Calculated properties

formula, space group, case, observed, functional, calculated band gap [eV]
trigonal Ta2W2Se7Te, "P3m1, No. 156", -, -, r2SCAN+rVV10, 0.0
cubic perovskite PbSnO3, Pm-3m, -, "PbSnO3 (Fd-3m): band gap 2.8 eV (powder, UV-vis diffuse reflectance)", HSE06, 2.7
beta-GaSe, -, -, band gap 2.0 eV, RPBE+D3, 0.8
wurtzite SiC, -, uniaxial strain ε = +2.4% along [1-100], "unstrained SiC (2H, P63mc): band gap 3.2 eV", GFN1-xTB (tight binding), 2.7
monoclinic Ga3PAs2, "Cm, No. 8", "+2% uniaxial deformation along [010], cell otherwise fixed", -, HSE06@PBE, 1.1
monoclinic CdHgZnTe3, "Cc, No. 9", -, -, r2SCAN, 0.6
cubic AgAl, "P213, No. 198", -, -, PW91, 0.0
tetragonal Zr2PtAg, "P4/mmm, No. 123", -, -, PBEsol+SOC, 0.0
monoclinic HfZrGe2O8, "P2, No. 3", +0.5% equibiaxial strain in (100), -, GLLB-SC, 6.3
rhombohedral Bi2Te2S, "R-3m, No. 166", -, "band gap 0.22 eV (polycrystal, from the Seebeck coefficient against temperature)", HSEsol, 0.4
TiMoSe4, -, sheet, -, LDA, 0.0
hexagonal K5AgS3, "P-62m, No. 189", -, -, HSE06, 2.1